DFT-HSE06 run on beta-NaVO3 finished: calculated VBM–CBM gap = 4.68 eV [measured: NaVO3 (C2/c): band gap 3.1 eV (powder, 295 K, diffuse reflectance)]
DFT-r2SCAN run on MgZn4InAlO8 (#14) finished: calculated VBM–CBM gap = 1.82 eV